## Ga₂ZnSTe₂Se (P1)
PBEsol results
volume per atom: 25.9 Å^3/atom

## Pt₃BaSi₂ (P6/mmm)
HSEsol results
calculated energy gap: 0.00 eV

## PdKCsH₂ (R3m), on the lattice of CsRbPdH2
r2SCAN results
calculated minimum direct band gap: 2.219 eV

## YPb2 (Cmcm), +1.5% biaxial strain in the (100) plane
r2SCAN results
a-axis lattice constant: 4.470 Å
length of lattice vector b: 17.07 Å
length of lattice vector c: 4.562 Å
ρ: 9.607 g/cm3
mean distance to the closest neighbouring atom: 3.206 Å
shortest Y–X distance (X in the first shell): 3.242 Å
measured: YPb2 (Cmcm): a = 4.55, b = 16.46, c = 4.45 Å (diffraction, on the paper's own axes)